Simulation summary

According to HLE16, trigonal BaZrSb<sub>2</sub>O<sub>8</sub> [P-3m1, #164] has an average ε<sub>∞</sub> of 3.138, a n<sub>∞</sub> (orientational average) of 1.772 and a birefringence Δn (n<sub>e</sub> − n<sub>o</sub>) of -0.040.
According to MACE-MPA-0 (machine-learned potential), tetragonal PdGe [P4/nmm, #129] has a V/N of 16.0 A^3/atom. Measurements on PdGe (Pnma) find a volume of 15.75 Å³/atom (diffraction).
According to DFT-r2SCAN, tetragonal MgHgTe<sub>2</sub> [I-42d, #122] (pressure: 2 GPa) has a unit-cell edge length a of 6.397 angstrom, a c lattice constant of 12.91 angstrom, a calculated density of 6.035 g/cm3, a mean nearest-neighbour distance of 2.764 angstrom, a d<sub>min</sub>(Hg–first shell) of 2.809 angstrom and a longest Hg–neighbour distance in the first coordination sphere of 2.809 angstrom.
At the Tersoff (force field) level, zincblende SiGe [F-43m, #216] (under +2.4% shear between [001] and [110]) shows an elastic strain energy of 2.662 meV atom⁻¹ and a σ<sub>shear</sub> of 1.669 GPa.